Simulation summary

When Cr(OH)F2·H2O (Cc) is calculated with r²SCAN+U+rVV10, the maximum atomic magnetic moment μ_max is 2.41 μ_B, the spontaneous magnetization is 0.00 T and the lowest energy among non-FM spin configurations, referenced to FM is -19.3 meV per magnetic atom.
When U4BC3 (C2/m) is calculated with DFT-r2SCAN, the volume per atom is 14.3 Å³/atom.
We ran DFT-r2SCAN on cubic Lu2Ge2O7 and found that its r2SCAN electronic dielectric constant is 4.10.
When layered Li2MnO3 (C2/m) is calculated with DFT-r2SCAN, the volume per atom is 8.2 Å³/atom. As measured, it has a volume of 8.24 Å³/atom (diffraction).